SevenNet-0 (machine-learned potential) predicts that AlB2-type DyGa2 has a volume of 21.1 Å³/atom. Experimentally, it has a volume of 20.70 Å³/atom (diffraction).
BLYP predicts that the (110) face of YScN2 (P4/mmm, #123) (11.8 Å film) has an ionization potential of 2.99 eV.